Formula & Symmetry & Case & Method & Remark & Result & experiment \\
\hline
MoO$_2$ & Pnnm, No. 58 & same cell size and shape as MnO$_2$ & rev-vdW-DF2 & - & average DOS within approximately ±0.2 eV of the Fermi level 0.604 states/eV per atom & - \\
WSSe & P$\bar{3}$m1, No. 164 & P$\bar{3}$m1 ordered phase, 14% dissimilar pairs & PBE+D3(BJ) & - & formation enthalpy -0.74 eV per atom & - \\
Ge$_4$Si & C2/m, No. 12 & +0.8% (100) biaxial strain & GFN1-xTB (tight binding) & - & strain energy per atom 1.263 meV per atom; average in-plane normal stress (+ tensile, − compressive) 1.051 GPa & - \\
1T-SnSSe & - & - & PBE0 & - & computed bandgap energy 2.07 eV & SnSSe (alloy, P-3m1): band gap 1.59 eV (nanostructure, diffuse reflectance) \\
LiLu$_4$AlSe$_8$ & F$\bar{4}$3m, No. 216 & -1.2% (110) biaxial strain & PBE & - & reciprocal of the direction-averaged inverse hole effective mass 0.373 m0 & - \\
InSc2N3 & I4/mmm & - & r2SCAN & - & compression modulus 202 GPa & - \\
CaPbHfTiO$_6$ & I$\bar{4}$, No. 82 & -1% (110) biaxial strain & PBE & - & c-axis length 8.062 Å; density ρ 7.453 g cm⁻³; mean nearest-neighbor separation 2.090 Å; shortest O–X distance (X in the first shell) 1.950 Å; largest O–ligand distance in the first coordination shell 2.101 Å; strain along the (110) plane normal 0.735 % & - \\
GaAlNSb & P3m1, No. 156 & - & PBE & doubtful & average DOS within approximately ±0.2 eV of the Fermi level 0.296 states/eV per atom; mean carrier speed at the Fermi energy 7.754 10⁵ m/s & - \\